Computed values

Calculations on CaCd2As2 in No. 164 with DFT-PBEsol (remark: without LO-TO splitting) yield a highest Γ-point phonon frequency of 186 1/cm. With PET-OMAD-S (machine-learned potential), we obtain for NbSiC2 in No. 115 a shear modulus (VRH average) of 59.48 GPa, a Young's modulus (Voigt–Reuss–Hill average) of 162.3 GPa, a C11 of 345.5 GPa, a C12 of 80.89 GPa, a C13 of 161.7 GPa and a C33 of 304.3 GPa. With DFT-PBE, we obtain for Cu3Sn in P63/mmc a volume of 15.1 Å³/atom. Measurements on Cu3Sn (Cmcm) find a volume of 14.29 Å³/atom (293 K, diffraction). With r²SCAN+D3(BJ), we obtain for AlB2N3 in No. 36 an average electron effective mass of 0.45 m_0. Calculations on rock-salt strontium telluride with DFT-PBE yield a Hill-averaged Poisson ratio of 0.243, an aggregate compressional wave velocity VP of 3.553 km/s, a polycrystalline transverse sound velocity of 2.071 km/s and a θD from the mean sound velocity of 203.4 K. With hybrid DFT (HSE06), we obtain for B1 lead sulfide a theoretical electronic band gap of 0.87 eV. As measured, it has a band gap of 0.41 eV (bulk). Calculations on AlB2-type magnesium diboride with DFT-PBEsol yield a ρλ figure of merit for basal-plane transport of 8.372 10⁻¹⁶ Ω m² and a product of resistivity and electron mean free path along the c direction of 10.46 10⁻¹⁶ Ω m². With PBE+D3(BJ), we obtain for cubic diamond (carbon) (at 6 GPa) a theoretical smallest direct gap of 5.734 eV. In the lab, C (diamond, Fd-3m) at ambient pressure shows a smallest direct gap of 7.12 eV (single crystal, 133 K, reflectance). With DFT (r2SCAN), we obtain for B1 barium telluride a theoretical smallest direct gap of 2.336 eV. Calculations on Pb2ZnSe2Te in No. 139 with DFT (LDA) yield a heat of formation of -0.36 eV/atom. With DFT-PBEsol, we obtain for niobium arsenide in No. 109 (at 10 GPa) a volume of 16.3 Å³/atom. In the lab, NbAs (I41md) at ambient pressure shows a volume of 17.39 Å³/atom (diffraction). With DFT-PBEsol, we obtain for YRu3B2 in No. 191 a C33 of 427.0 GPa, a C44 of 127.5 GPa, a Hill-averaged Poisson ratio of 0.295, an aggregate compressional wave velocity VP of 6.664 km/s, a polycrystalline transverse sound velocity of 3.592 km/s and a θD from the mean sound velocity of 509.6 K. Experimentally, it has a Debye temperature of 420 K (polycrystal, calorimetric, low-temperature heat capacity). Calculations on LiInO2 in I41/amd (-1% biaxial strain in the (001) plane) with DFT-PBE yield a mh* (harmonic average over directions) of 0.961 m_0. Calculations on ordered Ga0.5Al0.5N in No. 123 (+1.5% uniaxial strain along [110]) with revPBE+D3(BJ) yield a volume of 8.8 Å³/atom. With PET-OMat-S+D3(BJ) (machine-learned potential), we obtain for HfSiC2 in No. 115 (-1% uniaxial strain along [100]) a volume of 12.9 Å³/atom. With rigid-ion Morse (force field), we obtain for rhombohedral barium titanate in No. 160 (-1.5% uniaxial strain along [0001]) (remark: doubtful) an E(ε) − E(0) of 2.842 meV atom⁻¹ and a stress along the uniaxial loading direction (positive for tension) of -4.742 GPa.